Relaxed structures from a DFT study of Sn on C's site in Si2CN4 (Aea2)

They can include metastable forms and reference structures, such as a clean host or a free molecule. Learned potentials proposed many of the starting structures, and made any amorphous part.

A periodic cell (C23N96Si48Sn, charge -1, atomic moments summing to 0.6 μB), relaxed in r2SCAN:
168
Lattice="0 -13.9259 0 0 0 -14.5487 10.9346 -6.963 -7.2743" pbc="T T T"
N 10.821 -19.354 -21.304
N 10.243 -16.755 -21.085
Si 7.673 -18.126 -19.387
Si 10.372 -16.677 -19.379
Si 8.761 -9.82 -19.442
N 8.353 -8.196 -19.222
C 8.189 -7.005 -19.172
N 7.984 -5.821 -19.045
N 10.699 -15.105 -18.858
C 10.933 -13.925 -18.911
N 7.517 -10.751 -18.655
N 10.258 -10.184 -18.664
N 8.871 -17.129 -18.647
Si 8.719 -16.756 -16.976
Si 7.679 -11.112 -16.985
Si 4.958 -9.766 -16.985
Si 10.411 -9.79 -17.001
Si 5.987 -4.135 -16.974
N 10.764 -8.156 -16.75
N 8.325 -15.135 -16.695
C 8.184 -13.938 -16.735
N 8.037 -12.742 -16.71
N 5.371 -8.151 -16.729
C 5.484 -6.95 -16.743
N 5.603 -5.754 -16.694
N 7.501 -17.717 -16.221
N 10.232 -17.117 -16.225
N 6.164 -10.748 -16.233
N 3.444 -10.082 -16.232
N 8.9 -10.149 -16.233
N 4.78 -3.156 -16.221
Si 10.389 -16.75 -14.554
Si 6.006 -11.098 -14.556
Si 8.744 -9.788 -14.559
Si 3.288 -9.72 -14.554
Si 2.24 -4.144 -14.557
Si 7.651 -18.078 -14.55
Si 4.923 -16.726 -14.541
Si 0.467 -10.934 -14.509
N 2.931 -5.684 -14.457
C 2.945 -6.886 -14.397
N 5.345 -15.113 -14.276
N 10.761 -15.12 -14.295
C 5.487 -13.917 -14.311
N 5.636 -12.722 -14.287
N 8.367 -8.163 -14.293
N 3.002 -8.083 -14.288
C 8.195 -6.97 -14.319
N 8.024 -5.778 -14.281
N 0.113 -1.534 -14.03
N 6.135 -17.713 -13.803
N 8.874 -17.113 -13.805
N 7.524 -10.751 -13.806
N 2.035 -10.6 -13.805
N 4.793 -10.133 -13.807
N 10.256 -10.14 -13.8
N 0.689 -4.133 -13.81
N 3.395 -3.099 -13.792
Si 2.171 -11.068 -12.168
Si 8.711 -16.761 -12.129
Si 7.666 -11.117 -12.131
Si 4.929 -9.787 -12.128
Si 10.402 -9.789 -12.12
Si 0.56 -4.211 -12.105
Si 5.978 -4.149 -12.128
Si 3.26 -2.762 -12.112
N 8.312 -15.139 -11.88
C 2.744 -13.883 -11.899
C 8.173 -13.943 -11.901
N 2.579 -12.692 -11.95
N 8.029 -12.746 -11.864
N 10.762 -8.156 -11.854
C 5.458 -6.969 -11.888
N 5.597 -5.772 -11.865
N 2.95 -15.067 -11.771
N 5.324 -8.166 -11.849
N 0.234 -5.783 -11.583
N 7.502 -17.74 -11.381
N 10.23 -17.107 -11.385
N 6.148 -10.758 -11.384
N 0.674 -10.703 -11.39
N 8.889 -10.166 -11.376
N 3.415 -10.137 -11.38
N 2.061 -3.758 -11.373
N 4.781 -3.166 -11.377
Si 7.657 -18.118 -9.706
Si 4.945 -16.753 -9.699
Si 10.365 -16.727 -9.709
Si 0.522 -11.098 -9.727
Si 5.975 -11.122 -9.71
Si 8.737 -9.861 -9.682
Si 3.253 -9.776 -9.711
Si 2.214 -4.131 -9.702
N 10.546 -15.065 -9.48
C 5.45 -13.938 -9.468
N 0.169 -12.732 -9.476
N 5.564 -12.738 -9.453
C 8.131 -7.04 -9.502
C 2.749 -6.949 -9.462
N 7.937 -5.851 -9.505
C -0.001 0.001 -9.513
N 5.33 -15.134 -9.421
N 8.347 -8.226 -9.423
N 2.896 -8.146 -9.436
N 2.609 -5.752 -9.423
N 7.489 -10.803 -8.958
N 2.032 -10.738 -8.958
N 4.768 -10.14 -8.959
N 6.153 -17.732 -8.947
N 8.888 -17.19 -8.944
N 10.224 -10.279 -8.944
N 0.7 -3.772 -8.95
N 3.431 -3.171 -8.947
Si 8.692 -16.743 -7.281
Si 7.645 -11.167 -7.281
Si 2.188 -11.1 -7.284
Si 4.926 -9.79 -7.282
Si 6.01 -4.163 -7.267
Si 0.543 -4.139 -7.279
Si 3.282 -2.811 -7.275
N 8.001 -15.203 -7.177
Si 10.466 -9.953 -7.234
C 7.989 -14.001 -7.123
C -0.001 -6.963 -7.051
N 2.91 -15.111 -7.006
C 2.738 -13.918 -7.044
N 7.935 -12.803 -7.019
N 2.566 -12.725 -7.02
N 5.297 -8.167 -7.013
C 5.447 -6.971 -7.037
N 0.172 -5.769 -7.019
N 5.588 -5.776 -7.002
N 7.537 -17.79 -6.518
N 6.14 -10.756 -6.533
N 0.676 -10.749 -6.526
N 8.897 -10.286 -6.531
N 3.409 -10.137 -6.531
N 2.058 -3.775 -6.53
N 4.798 -3.176 -6.528
Si 4.954 -16.739 -4.854
Si 6.003 -11.101 -4.854
Si 3.267 -9.771 -4.856
Si 2.22 -4.126 -4.854
Si 0.53 -11.1 -4.846
N 5.336 -15.116 -4.592
C 5.475 -13.919 -4.614
N 0.173 -12.732 -4.579
N 5.61 -12.722 -4.572
N 2.905 -8.141 -4.59
C 2.76 -6.945 -4.626
N 2.62 -5.748 -4.606
C 0 0 -4.61
N 6.151 -17.722 -4.103
N 2.043 -10.721 -4.101
N 4.784 -10.131 -4.11
N 0.702 -3.782 -4.11
N 3.429 -3.147 -4.106
Si 2.195 -11.025 -2.408
Si 0.567 -4.159 -2.433
Si 3.276 -2.767 -2.432
N 2.999 -15.034 -2.231
C 2.802 -13.845 -2.227
C 0 -6.961 -2.225
N 0.388 -5.821 -2.201
N 2.585 -12.66 -2.147
N 0.708 -10.607 -1.67
N 2.044 -3.693 -1.67
Sn -0.001 0.001 -0.652

A periodic cell (C23N96Si48Sn, charge +1, atomic moments summing to 0.7 μB), relaxed in r2SCAN with forces of up to 0.14 eV/Å left:
168
Lattice="0 -13.9259 0 0 0 -14.5487 10.9346 -6.963 -7.2743" pbc="T T T"
N 10.248 -16.862 -21.065
Si 7.61 -17.98 -19.377
Si 10.372 -16.689 -19.361
Si 8.832 -9.694 -19.436
N 8.884 -7.919 -19.359
C 8.274 -6.85 -19.198
N 7.855 -5.745 -19.062
N 10.719 -15.111 -18.922
N 7.524 -10.491 -18.659
N 10.3 -10.135 -18.652
N 8.868 -17.1 -18.625
Si 8.702 -16.693 -16.951
Si 7.695 -11.02 -17.014
Si 4.925 -9.751 -16.97
Si 10.456 -9.802 -16.958
Si 5.973 -4.098 -16.966
N 8.091 -12.664 -16.908
C 8.202 -13.863 -16.83
C 5.441 -6.927 -16.751
N 5.607 -5.734 -16.766
N 8.314 -15.062 -16.715
N 10.876 -8.172 -16.738
N 5.284 -8.123 -16.688
N 7.491 -17.677 -16.217
N 10.22 -17.07 -16.21
N 6.176 -10.711 -16.248
N 3.416 -10.145 -16.226
N 8.925 -10.108 -16.223
N 4.769 -3.151 -16.192
Si 7.664 -18.082 -14.554
Si 6.02 -11.141 -14.585
Si 0.427 -11.004 -14.56
Si 2.24 -4.236 -14.556
Si 4.94 -16.774 -14.512
Si 10.383 -16.739 -14.525
Si 3.243 -9.848 -14.544
Si 8.745 -9.784 -14.539
N 5.683 -12.784 -14.393
N 2.742 -5.837 -14.361
C 5.5 -13.973 -14.32
N 8.349 -8.168 -14.266
C 2.788 -7.041 -14.313
C 8.214 -6.972 -14.328
N 8.084 -5.774 -14.338
N 0.482 -1.501 -14.316
N 5.318 -15.16 -14.183
N 10.745 -15.12 -14.241
N 2.841 -8.242 -14.203
N 6.146 -17.781 -13.788
N 8.866 -17.11 -13.793
N 1.995 -10.825 -13.824
N 7.522 -10.768 -13.813
N 4.761 -10.237 -13.813
N 10.26 -10.144 -13.797
N 0.688 -4.035 -13.791
N 3.417 -3.228 -13.778
Sn -0.001 -0.007 -13.179
Si 2.102 -11.206 -12.16
Si 8.706 -16.777 -12.114
N 2.053 -12.981 -12.084
Si 7.683 -11.141 -12.136
Si 4.906 -9.905 -12.134
Si 10.408 -9.785 -12.118
Si 6.026 -4.263 -12.117
Si 0.562 -4.207 -12.087
Si 3.323 -2.92 -12.104
C 2.661 -14.05 -11.922
C 8.188 -13.966 -11.883
N 8.062 -12.767 -11.901
C 5.421 -7.082 -11.889
N 5.688 -5.905 -11.886
N 3.079 -15.156 -11.786
N 8.309 -15.164 -11.805
N 5.144 -8.257 -11.836
N 10.729 -8.155 -11.842
C 0 -6.966 -11.692
N 0.215 -5.785 -11.644
N 7.524 -17.787 -11.362
N 10.229 -17.119 -11.38
N 0.635 -10.761 -11.378
N 6.163 -10.808 -11.38
N 3.409 -10.405 -11.386
N 8.893 -10.169 -11.377
N 4.809 -3.302 -11.353
N 2.067 -3.801 -11.35
Si 7.678 -18.108 -9.674
Si 4.962 -16.8 -9.692
Si 10.372 -16.735 -9.716
Si 0.478 -11.095 -9.685
Si 6.01 -11.147 -9.696
Si 3.24 -9.876 -9.74
Si 8.753 -9.804 -9.699
Si 2.232 -4.203 -9.675
N 2.844 -8.232 -9.634
C 2.733 -7.033 -9.556
N 5.328 -15.163 -9.494
N 10.738 -15.117 -9.455
C 5.493 -13.97 -9.478
N 0.058 -12.724 -9.462
C 0 -0.004 -9.47
N 5.649 -12.774 -9.412
N 8.417 -8.18 -9.397
C 8.238 -6.988 -9.43
N 2.62 -5.835 -9.44
N 8.053 -5.799 -9.397
N 7.519 -10.753 -8.953
N 4.761 -10.184 -8.974
N 10.265 -10.197 -8.955
N 6.165 -17.748 -8.918
N 8.872 -17.098 -8.939
N 2.009 -10.787 -8.949
N 0.714 -3.827 -8.934
N 3.444 -3.22 -8.942
Si 8.695 -16.663 -7.281
Si 2.189 -11.111 -7.265
Si 7.693 -11.05 -7.271
Si 10.509 -9.894 -7.286
Si 4.916 -9.758 -7.311
Si 0.55 -4.158 -7.25
Si 3.27 -2.815 -7.278
Si 5.994 -4.124 -7.236
N 2.851 -15.122 -7.062
N 8.193 -15.062 -7.088
C 2.72 -13.924 -7.055
N 5.253 -8.114 -7.118
N 10.455 -19.399 -7.04
C 8.147 -13.858 -7.04
N 2.585 -12.728 -6.996
C 0 -6.968 -6.998
C 5.434 -6.924 -7.045
N 0.189 -5.778 -6.968
N 8.095 -12.656 -6.931
N 5.614 -5.737 -6.909
N 8.942 -10.073 -6.551
N 7.517 -17.671 -6.503
N 0.673 -10.754 -6.523
N 6.176 -10.662 -6.539
N 3.413 -10.128 -6.54
N 2.067 -3.788 -6.519
N 4.788 -3.117 -6.512
Si 6.028 -10.993 -4.86
Si 3.251 -9.758 -4.862
Si 4.908 -16.635 -4.841
Si 0.527 -11.112 -4.845
Si 2.228 -4.121 -4.839
N 5.247 -14.993 -4.611
C 5.514 -13.816 -4.612
N 0.207 -12.742 -4.57
N 5.794 -12.641 -4.56
N 2.875 -8.131 -4.625
C 2.749 -6.932 -4.61
C 0.001 -0.004 -4.598
N 2.627 -5.734 -4.534
N 6.125 -17.597 -4.079
N 2.041 -10.729 -4.102
N 4.771 -10.091 -4.104
N 0.704 -3.779 -4.107
N 3.41 -3.111 -4.088
Si 2.183 -11.095 -2.425
Si 0.564 -4.164 -2.443
Si 3.256 -2.791 -2.4
C 2.697 -13.911 -2.157
C 0.001 -6.968 -2.213
N 0.199 -5.782 -2.181
N 2.879 -15.101 -2.123
N 2.521 -12.719 -2.127
N 0.672 -10.702 -1.681
N 2.063 -3.802 -1.666

A periodic cell (C23N96Si48Sn, charge +3, atomic moments summing to 0.7 μB), relaxed in r2SCAN:
168
Lattice="0 -13.9259 0 0 0 -14.5487 10.9346 -6.963 -7.2743" pbc="T T T"
N 10.279 -17.461 -21.092
Si 10.401 -16.897 -19.452
Si 7.631 -18.162 -19.402
N 10.784 -15.229 -19.379
Si 8.732 -9.881 -19.434
N 8.524 -8.211 -19.389
C 8.219 -7.047 -19.271
N 7.93 -5.883 -19.123
N 8.892 -17.207 -18.679
N 7.475 -10.729 -18.642
N 10.213 -10.304 -18.637
Si 8.728 -16.738 -17.02
Si 7.673 -11.081 -16.967
Si 10.399 -9.774 -16.997
Si 4.937 -9.731 -16.985
Si 5.986 -4.12 -16.972
N 8.363 -15.095 -16.864
N 10.797 -8.135 -16.927
C 8.2 -13.901 -16.803
N 8.034 -12.709 -16.693
N 5.207 -8.098 -16.665
C 5.393 -6.907 -16.684
N 5.552 -5.712 -16.626
N 7.493 -17.664 -16.229
N 10.231 -17.078 -16.24
N 6.162 -10.679 -16.228
N 3.432 -10.191 -16.221
N 8.892 -10.095 -16.229
N 4.763 -3.097 -16.243
Si 10.39 -16.69 -14.566
Si 4.941 -16.63 -14.587
Si 0.672 -11.352 -14.552
Si 6.029 -10.996 -14.552
Si 3.287 -9.808 -14.556
Si 8.753 -9.713 -14.554
Si 2.299 -4.246 -14.601
Si 7.655 -18.009 -14.549
N 10.741 -15.061 -14.319
N 5.028 -14.961 -14.344
Sn 1.892 -14.857 -14.318
C 5.384 -13.797 -14.334
N 5.627 -12.628 -14.264
N 2.773 -8.204 -14.329
N 8.384 -8.083 -14.309
C 2.725 -7.01 -14.296
C 8.157 -6.899 -14.301
N 0.943 -13.056 -14.229
N 2.666 -5.8 -14.193
N 7.918 -5.717 -14.232
N 3.35 -3.072 -13.86
N 6.134 -17.558 -13.807
N 8.882 -17.059 -13.799
N 7.536 -10.688 -13.806
N 10.26 -10.084 -13.798
N 4.804 -10.038 -13.803
N 0.762 -3.815 -13.762
N 0.45 -2.252 -13.829
N 2.122 -10.813 -13.748
N 2.796 -14.966 -12.325
Si 8.742 -16.731 -12.112
Si 7.657 -11.088 -12.139
Si 10.408 -9.77 -12.114
Si 4.966 -9.651 -12.127
Si 5.974 -4.038 -12.138
Si 3.266 -2.77 -12.127
Si 2.254 -10.992 -12.038
C 0.083 -7.09 -12.043
N 0.34 -5.901 -11.975
Si 0.558 -4.248 -12.018
C 8.193 -13.913 -11.871
C 2.807 -13.794 -11.871
N 7.97 -12.726 -11.867
N 5.37 -8.032 -11.892
C 5.419 -6.828 -11.926
N 5.448 -5.621 -11.91
N 8.409 -15.1 -11.813
N 10.823 -8.169 -11.758
N 2.745 -12.638 -11.639
N 7.494 -17.696 -11.386
N 10.241 -17.176 -11.373
N 4.777 -16.933 -11.392
N 6.147 -10.668 -11.398
N 8.881 -10.135 -11.386
N 3.436 -9.973 -11.366
N 2.049 -3.68 -11.354
N 0.714 -10.781 -11.35
Si 7.628 -18.152 -9.729
Si 10.423 -16.903 -9.689
Si 4.968 -16.658 -9.679
Si 0.537 -11.093 -9.659
Si 5.941 -11.051 -9.735
Si 8.698 -9.853 -9.71
Si 3.268 -9.659 -9.666
Si 2.238 -4.046 -9.657
C 0.021 -13.909 -9.522
C 5.436 -13.851 -9.478
N 5.452 -12.649 -9.508
N 7.88 -5.898 -9.538
N 2.657 -5.657 -9.476
N 10.854 -15.29 -9.364
N 5.397 -15.056 -9.401
N 0.199 -12.725 -9.364
N 2.874 -8.052 -9.355
C 8.194 -7.057 -9.447
C 2.765 -6.855 -9.438
N 8.524 -8.217 -9.293
N 6.14 -17.701 -8.965
N 8.915 -17.289 -8.958
N 7.471 -10.817 -8.969
N 2.061 -10.676 -8.964
N 10.208 -10.386 -9.003
N 4.792 -10.033 -8.956
N 0.701 -3.735 -8.949
N 3.434 -3.04 -8.949
Si 10.242 -10.17 -7.357
Si 8.777 -16.942 -7.286
Si 7.538 -11.314 -7.317
Si 2.219 -11.023 -7.285
Si 4.957 -9.733 -7.269
Si 0.544 -4.093 -7.269
Si 5.955 -4.144 -7.283
Si 3.281 -2.709 -7.259
C 8.196 -14.125 -7.099
N 7.836 -12.968 -7.136
N 8.569 -15.272 -7.02
N 2.924 -15.021 -6.961
C 2.773 -13.825 -7.008
N 2.629 -12.63 -6.99
C 0.006 -6.91 -7.047
C 5.464 -6.949 -7.019
N 0.21 -5.721 -6.989
N 5.481 -5.744 -7.047
N 5.449 -8.154 -6.927
N 0.683 -10.697 -6.557
N 7.494 -17.808 -6.535
N 6.095 -10.815 -6.535
N 8.828 -10.433 -6.534
N 3.414 -10.021 -6.546
N 2.062 -3.7 -6.539
N 4.793 -3.109 -6.516
Si 0.542 -11.106 -4.902
Si 3.26 -9.676 -4.876
Si 2.228 -4.086 -4.881
Si 4.955 -16.686 -4.84
Si 5.955 -11.084 -4.839
C 0.067 -13.942 -4.608
N 0.277 -12.757 -4.65
N 2.869 -8.065 -4.572
C 2.799 -6.863 -4.606
N 2.739 -5.658 -4.565
N 5.362 -15.089 -4.49
C 5.467 -13.887 -4.54
N 5.561 -12.689 -4.5
N 6.129 -17.721 -4.102
N 2.042 -10.669 -4.142
N 4.766 -10.064 -4.111
N 0.687 -3.834 -4.127
N 3.385 -3.033 -4.1
N 2.748 -12.769 -2.484
Si 2.237 -11.081 -2.513
Si 0.554 -4.311 -2.497
Si 3.237 -2.825 -2.425
C 2.754 -13.926 -2.267
C 0.105 -7.14 -2.172
N 0.317 -5.946 -2.179
N 2.683 -15.114 -1.831
N 0.728 -10.955 -1.689
N 2.044 -3.842 -1.69

A periodic cell (C11N48Si24Sn), relaxed in r2SCAN with forces of up to 0.28 eV/Å left:
84
Lattice="10.9346 0 0 5.4673 -6.963 -7.2743 5.4673 6.963 -7.2743" pbc="T T T"
C 16.414 -0.027 -14.289
Sn 11.072 0.136 -13.656
N 12.986 1.015 -12.233
C 13.567 -0.056 -12.004
N 19.437 -1.176 -11.85
N 14.008 -1.146 -11.823
C 19.143 -0.002 -11.839
N 18.904 1.18 -11.792
Si 13.177 -4.16 -9.694
Si 7.658 -4.071 -9.698
Si 10.447 -2.872 -9.717
Si 15.839 -2.725 -9.735
Si 11.437 2.809 -9.697
Si 16.934 2.889 -9.682
Si 14.187 4.101 -9.689
Si 8.723 4.195 -9.682
N 16.001 -1.062 -9.556
N 10.854 -1.234 -9.536
C 10.958 -0.032 -9.517
C 16.315 0.097 -9.511
N 11.07 1.171 -9.469
N 16.599 1.262 -9.422
N 17.152 -3.491 -8.968
N 8.934 -3.182 -8.951
N 11.655 -3.826 -8.934
N 14.364 -3.163 -8.94
N 12.963 3.144 -8.943
N 7.505 3.238 -8.934
N 10.234 3.784 -8.94
N 15.713 3.831 -8.907
N 16.096 -5.384 -7.452
Si 11.485 -4.173 -7.26
Si 5.914 -3.904 -7.324
Si 8.746 -2.818 -7.282
Si 14.156 -2.762 -7.271
Si 7.695 2.747 -7.293
Si 13.14 2.815 -7.261
Si 10.396 4.123 -7.263
N 8.367 1.2 -7.197
Si 15.966 4.024 -7.181
N 13.544 -1.195 -7.087
C 8.351 -0.003 -7.124
C 13.569 0.01 -7.052
N 11.088 -5.792 -6.975
N 8.365 -1.203 -7.005
N 13.574 1.213 -6.96
N 10.802 5.74 -6.984
N 6.129 2.771 -6.563
N 13.002 -3.813 -6.51
N 7.468 -3.725 -6.55
N 10.248 -3.208 -6.522
N 15.708 -2.865 -6.511
N 11.612 3.144 -6.522
N 8.863 3.788 -6.527
N 14.365 3.792 -6.532
N 5.926 5.257 -6.466
Si 7.574 -4.171 -4.904
Si 8.752 4.129 -4.861
Si 14.241 4.125 -4.854
Si 13.122 -4.138 -4.827
Si 10.352 -2.853 -4.845
Si 4.898 -2.741 -4.809
Si 6.044 2.735 -4.838
Si 11.477 2.79 -4.842
N 10.547 -1.191 -4.572
C 10.854 -0.021 -4.597
N 11.146 1.15 -4.568
C 5.529 -0.015 -4.367
N 5.256 -1.185 -4.311
N 5.818 1.149 -4.318
N 6.103 -3.782 -4.108
N 11.618 -3.733 -4.088
N 8.871 -3.378 -4.081
N 3.394 -3.166 -4.082
N 7.525 3.229 -4.09
N 12.988 3.199 -4.112
N 4.789 3.677 -4.1
N 10.254 3.767 -4.11
N 8.277 -1.235 -2.29
C 8.202 -0.028 -2.278
N 2.918 -1.127 -2.16
C 2.682 0.058 -2.173
N 8.113 1.174 -2.23
N 2.436 1.24 -2.12

A periodic cell (C11N48Si24Sn, charge -2), relaxed in r2SCAN with forces of up to 0.19 eV/Å left:
84
Lattice="10.9346 0 0 5.4673 -6.963 -7.2743 5.4673 6.963 -7.2743" pbc="T T T"
C 16.372 0.049 -14.305
C 13.724 0.035 -11.798
N 18.792 1.137 -11.779
N 13.561 1.229 -11.784
N 13.868 -1.164 -11.748
C 19.106 -0.033 -11.699
N 19.349 -1.2 -11.527
Si 13.202 -4.166 -9.664
Si 7.738 -4.043 -9.748
Si 10.469 -2.825 -9.71
Si 15.938 -2.806 -9.658
N 10.898 1.219 -9.652
Si 11.44 2.822 -9.739
Si 16.966 2.857 -9.677
Si 8.76 4.185 -9.725
C 10.903 0.013 -9.58
Si 14.189 4.095 -9.645
N 10.902 -1.19 -9.464
N 16.195 -1.151 -9.379
C 16.439 0.027 -9.427
N 16.668 1.212 -9.411
N 12.963 3.072 -8.957
N 11.691 -3.771 -8.917
N 17.176 -3.736 -8.931
N 14.422 -3.21 -8.921
N 8.966 -3.138 -8.924
N 7.54 3.254 -8.934
N 15.704 3.73 -8.894
N 10.265 3.822 -8.944
Si 8.773 -2.797 -7.256
N 12.745 0.867 -7.333
Si 13.005 2.551 -7.293
Si 7.735 2.837 -7.272
Si 10.42 4.179 -7.264
Si 5.992 -4.213 -7.243
Si 11.501 -4.113 -7.244
Si 14.26 -2.866 -7.24
C 13.283 -0.2 -7.154
Si 15.708 3.779 -7.152
C 8.333 0.036 -7.082
N 8.312 1.242 -7.132
N 10.999 -5.712 -6.989
N 8.366 -1.168 -6.98
N 10.791 5.812 -7.015
Sn 6.059 6.455 -6.968
N 5.332 -5.657 -6.874
N 13.775 -1.275 -6.932
N 13.035 -3.855 -6.502
N 7.572 -3.782 -6.522
N 10.311 -3.097 -6.497
N 15.807 -3.017 -6.543
N 6.216 2.999 -6.51
N 11.611 3.213 -6.512
N 8.904 3.852 -6.496
N 14.364 2.987 -6.438
N 15.374 5.219 -6.34
Si 14.433 4.274 -5.068
Si 7.705 -4.109 -4.852
Si 4.953 -2.8 -4.863
Si 13.153 -4.199 -4.82
Si 10.431 -2.745 -4.811
Si 6.093 2.764 -4.805
Si 11.57 2.92 -4.813
Si 8.789 4.178 -4.808
C 10.971 0.085 -4.565
N 5.196 -1.178 -4.463
N 10.756 -1.107 -4.536
C 5.533 -0.024 -4.498
N 5.879 1.127 -4.45
N 11.177 1.271 -4.534
N 6.203 -3.714 -4.107
N 11.654 -3.711 -4.07
N 3.466 -3.25 -4.097
N 8.919 -3.15 -4.069
N 7.607 3.171 -4.068
N 13.067 3.312 -4.123
N 4.862 3.696 -4.067
N 10.311 3.853 -4.075
N 2.966 -1.13 -2.332
C 2.822 0.071 -2.312
N 2.68 1.266 -2.248
N 8.288 -1.249 -2.111
C 8.184 -0.046 -2.145
N 8.053 1.153 -2.14

A periodic cell (C23N96Si48Sn, charge -1, atomic moments summing to 0.7 μB), relaxed in r2SCAN with forces of up to 0.15 eV/Å left:
168
Lattice="0 -13.9259 0 0 0 -14.5487 10.9346 -6.963 -7.2743" pbc="T T T"
N 10.271 -17.197 -21.086
N 9.773 -8.687 -20.855
Sn 10.728 -6.99 -20.352
Si 8.835 -9.749 -19.589
Si 7.652 -18.137 -19.387
Si 10.407 -16.802 -19.43
N 10.766 -15.177 -19.143
N 7.958 -5.846 -19.105
C 8.046 -7.056 -18.991
N 8.188 -8.245 -18.843
N 8.896 -17.177 -18.666
N 7.533 -10.725 -18.698
N 10.248 -10.257 -18.628
Si 8.735 -16.732 -17.009
Si 7.687 -11.065 -17.04
Si 10.406 -9.82 -16.996
Si 4.945 -9.746 -16.999
Si 5.989 -4.108 -16.968
N 8.367 -15.1 -16.797
C 8.206 -13.901 -16.8
N 10.819 -8.182 -16.757
N 8.042 -12.709 -16.742
N 5.282 -8.113 -16.712
C 5.454 -6.922 -16.728
N 5.622 -5.728 -16.679
N 6.175 -10.701 -16.255
N 3.432 -10.115 -16.25
N 7.509 -17.674 -16.233
N 10.248 -17.093 -16.247
N 8.904 -10.143 -16.22
N 4.777 -3.128 -16.222
Si 7.667 -18.043 -14.563
Si 10.396 -16.726 -14.572
N 0.212 -12.857 -14.62
Si 0.552 -11.223 -14.602
Si 6.01 -11.065 -14.585
Si 3.26 -9.772 -14.574
Si 8.744 -9.764 -14.561
Si 2.221 -4.136 -14.552
Si 4.934 -16.704 -14.544
N 5.304 -15.081 -14.268
N 10.767 -15.098 -14.309
C 5.47 -13.887 -14.33
N 5.637 -12.695 -14.328
N 2.873 -8.148 -14.299
N 8.378 -8.131 -14.301
C 2.776 -6.948 -14.345
C 8.203 -6.939 -14.33
N 2.692 -5.745 -14.334
N 8.027 -5.746 -14.299
N 6.158 -17.674 -13.804
N 8.888 -17.084 -13.811
N 2.06 -10.751 -13.822
N 7.517 -10.718 -13.812
N 4.786 -10.108 -13.83
N 10.25 -10.118 -13.783
N 0.715 -3.845 -13.79
N 3.422 -3.146 -13.79
Si 2.225 -11.089 -12.152
Si 4.928 -9.743 -12.158
Si 8.732 -16.733 -12.132
Si 7.66 -11.089 -12.139
Si 10.382 -9.759 -12.102
Si 0.564 -4.199 -12.102
Si 6.005 -4.117 -12.131
Si 3.28 -2.806 -12.11
C 10.91 -20.86 -11.879
N 8.32 -15.116 -11.87
C 2.813 -13.896 -11.871
C 8.162 -13.921 -11.906
N 2.685 -12.698 -11.853
N 7.995 -12.728 -11.886
N 5.3 -8.121 -11.886
C 0.066 -7.031 -11.89
C 5.45 -6.926 -11.913
N 5.595 -5.731 -11.881
N 2.908 -15.099 -11.839
N 10.719 -8.124 -11.833
N 0.322 -5.854 -11.846
N 7.526 -17.719 -11.383
N 10.248 -17.076 -11.388
N 0.7 -10.793 -11.391
N 6.144 -10.707 -11.413
N 8.88 -10.158 -11.351
N 3.415 -10.091 -11.397
N 2.078 -3.78 -11.359
N 4.803 -3.143 -11.366
Si 5.943 -11.117 -9.759
Si 7.675 -18.121 -9.711
Si 4.962 -16.735 -9.684
Si 10.402 -16.743 -9.702
Si 0.524 -11.124 -9.711
Si 3.25 -9.766 -9.715
Si 8.68 -9.847 -9.659
Si 2.223 -4.129 -9.681
N 5.409 -12.718 -9.627
C 5.395 -13.919 -9.529
C 10.897 -13.906 -9.457
C 8.119 -7.037 -9.465
N 7.986 -5.838 -9.485
C 0.006 -0.019 -9.477
N 5.364 -15.119 -9.387
N 10.676 -15.091 -9.445
N 0.131 -12.743 -9.416
N 8.217 -8.239 -9.407
N 2.85 -8.149 -9.427
C 2.737 -6.949 -9.449
N 2.625 -5.75 -9.407
N 6.166 -17.731 -8.952
N 8.902 -17.177 -8.954
N 7.467 -10.888 -8.98
N 2.041 -10.754 -8.971
N 4.771 -10.118 -8.976
N 10.215 -10.15 -8.909
N 0.708 -3.784 -8.93
N 3.438 -3.15 -8.941
Si 8.758 -16.864 -7.266
N 7.367 -13.105 -7.305
Si 7.508 -11.411 -7.321
Si 2.191 -11.087 -7.29
Si 4.928 -9.789 -7.293
Si 5.988 -4.167 -7.276
Si 0.54 -4.12 -7.255
Si 3.282 -2.795 -7.265
Si 10.215 -10.076 -7.18
C 7.909 -14.171 -7.139
N 2.917 -15.094 -6.999
C 2.744 -13.901 -7.03
N 2.567 -12.709 -7.002
N 5.33 -8.171 -7.007
C 5.434 -6.972 -7.046
C 0.002 -6.941 -7.036
N 5.526 -5.77 -7.023
N 0.172 -5.748 -6.974
N 8.418 -15.244 -6.934
N 3.396 -10.1 -6.557
N 7.514 -17.812 -6.525
N 8.854 -10.872 -6.478
N 6.09 -10.795 -6.547
N 0.675 -10.731 -6.546
N 2.057 -3.755 -6.509
N 4.8 -3.156 -6.521
Si 0.531 -11.078 -4.866
Si 3.27 -9.741 -4.879
Si 4.946 -16.71 -4.845
Si 6.02 -11.073 -4.847
Si 2.201 -4.102 -4.829
N 5.324 -15.09 -4.59
C 5.462 -13.889 -4.594
N 0.161 -12.706 -4.599
N 2.886 -8.114 -4.619
C 2.73 -6.919 -4.615
N 2.572 -5.725 -4.551
N 5.595 -12.695 -4.533
N 6.15 -17.697 -4.098
N 2.05 -10.707 -4.138
N 4.782 -10.09 -4.129
N 0.684 -3.742 -4.08
N 3.423 -3.131 -4.096
Si 2.218 -11.07 -2.464
Si 0.524 -4.118 -2.404
Si 3.257 -2.773 -2.418
N 2.633 -12.69 -2.255
C 2.743 -13.887 -2.216
N 2.871 -15.085 -2.129
N 0.176 -5.755 -2.142
N 0.725 -10.695 -1.707
N 2.046 -3.755 -1.675
